Computed values

[vdW-DF-C09] rhombohedral AgLi4Br5 (R3m): computed lowest direct band-gap energy E_dir = 2.628 eV
[HSE06] trigonal Mg2B (P-3m1): lowest zone-centre optic mode frequency (negative when imaginary) = 78.84 1/cm
[HSE06] monoclinic PtTa4 (C2/m): computed bandgap energy = 0.00 eV
[r2SCAN] trigonal Al2MoTi5C4 (P-3m1): basal-plane ρ_e-ph at 300 K = 29.11 uOhm cm, ρ_ph(300 K) along c = 63.83 uOhm cm, electron-phonon coupling constant λ = 0.271, mean free path l_e of conduction electrons at 300 K = 7.547 nm
[MS2] tetragonal SnBa4P (P4/mmm): average DOS within approximately ±0.2 eV of the Fermi level = 0.621 states/eV per atom
[PBEsol] Ba2Y2LiAg3 (I4mm), -1% uniaxial strain along [001] (remark: without LO-TO splitting): highest optical phonon frequency at Γ = 297 1/cm
[PBEsol] orthorhombic Ta2MgO6 (Amm2) (remark: doubtful): harmonic mean of the directional hole effective masses = 3.400 m_e
[optB88-vdW] tetragonal AuAg2Zr (I4/mmm): average DOS within approximately ±0.2 eV of the Fermi level = 0.608 states/eV per atom, average Fermi velocity = 4.133 10⁵ m/s
[HSE06] WCoCuAl (P4mm) (remark: doubtful: it includes the strain energy of another functional's geometry): formation energy = 0.22 eV/atom
[HSE06] cubic InAuHf (F-43m): computed lowest direct band-gap energy E_dir = 1.175 eV
[r2SCAN] cubic ZrSi (Fm-3m): crystal density = 5.025 g/cm^3, average nearest-neighbor distance = 2.701 Å, lattice parameter along the a axis = 5.403 Å, min. NN distance for Zr = 2.701 Å [lab value: ZrSi (B27 orthorhombic, Pnma): density 5.56 g/cm³]
[r2SCAN] Li2ScBO4 (I-4): conduction-band effective mass = 1.20 m_e
[r2SCAN] monoclinic Hg2Ge2N3As (C2): crystal density = 8.360 g/cm^3, average nearest-neighbor distance = 2.038 Å, lattice parameter along the a axis = 10.19 Å, cell length b = 5.095 Å, cell length c = 5.736 Å, ∠(a, c) of the conventional cell = 117.7 degrees
[MACE-MPA-0 (machine-learned potential)] orthorhombic ordered Sr0.5Ca0.5AgAuSi2 (C222): lowest zone-centre optic mode frequency (negative when imaginary) = 57.59 1/cm
[r2SCAN] trigonal ordered Ga0.75Al0.25As (P3m1): average volume per atom = 22.8 Å^3/atom
[HSE06] Mg2SiO4 (Cmc21), at 20 GPa: average volume per atom = 7.9 Å^3/atom [lab value: Mg2SiO4 (Pnma) at ambient pressure: volume 10.37 Å³/atom (diffraction)]
[PBEsol] antifluorite Na2Se (Fm-3m): computed bandgap energy = 2.01 eV
[PET-OMat-S (machine-learned potential)] rhombohedral Cd7S2Se2Te3 (R3m): lowest zone-centre optic mode frequency (negative when imaginary) = 16.26 1/cm, average κ_L at 300 K = 3.042 W/m-K, 300 K lattice thermal conductivity (LTC) transverse to the c axis = 2.981 W/m-K, c-axis lattice thermal conductivity at 300 K = 3.164 W/m-K, directionally averaged lattice thermal conductivity at 300 K without isotope scattering = 3.081 W/m-K
[AM05] Ga5Si (P-62m): formation energy = 0.10 eV/atom
[PBEsol] monoclinic ordered Si0.5Sn0.5 (Cm), under 1.5 GPa: lowest zone-centre optic mode frequency (negative when imaginary) = 34.96 1/cm
[PBEsol] orthorhombic Ga3Fe2Mn (Cmmm): lowest zone-centre optic mode frequency (negative when imaginary) = 104.0 1/cm
[PET-OMAD-S (machine-learned potential)] Hg2Zn4S3Se3 (P3m1), -1% uniaxial strain along [0001]: average volume per atom = 22.6 Å^3/atom
[r2SCAN] tetragonal NiZrSi2 (P4/nmm): average volume per atom = 15.2 Å^3/atom
[HSE06] orthorhombic Ag3Ru3Mo2 (Amm2): average DOS within approximately ±0.2 eV of the Fermi level = 0.475 states/eV per atom
[PBEsol] NbPt (Pmma), -1.6% uniaxial strain along [001]: average volume per atom = 15.8 Å^3/atom
[MACE-MPA-0 (machine-learned potential)] tetragonal BiTlLi2O4 (I-42m): compression modulus = 51 GPa
[r2SCAN] tetragonal AuVTi2 (P42/mmc): lattice parameter along the a axis = 5.004 Å, cell length c = 4.982 Å, crystal density = 9.149 g/cm^3, average nearest-neighbor distance = 2.551 Å
[rMS-RPBEl] tetragonal PdMoTi (P4/nmm), using the VMoPd cell parameters: average DOS within approximately ±0.2 eV of the Fermi level = 0.626 states/eV per atom
[PET-MAD-S 1.6+D3(BJ) (machine-learned potential)] triclinic ordered Na0.75Li0.25HSe (P1) (remark: doubtful): formation energy = -0.68 eV/atom
[rVV10] 4Hb-TaS2, biaxially strained by -2.25% in the (11-20) plane: lowest zone-centre optic mode frequency (negative when imaginary) = 22.84 1/cm
[BEEF-vdW] tetragonal AuRb2Br (P4/mmm): elastic modulus C13 = 5.28 GPa, elastic modulus C33 = 27.58 GPa, elastic modulus C44 = 5.80 GPa, Voigt-Reuss-Hill Poisson ratio ν_VRH = 0.251, polycrystalline longitudinal elastic wave velocity v_l = 2.162 km/s, polycrystalline transverse sound velocity = 1.247 km/s
[optB88-vdW] rhombohedral ordered In1.5Al0.5NAs (R3m) (remark: doubtful: it includes the strain energy of another functional's geometry): formation energy = -0.04 eV/atom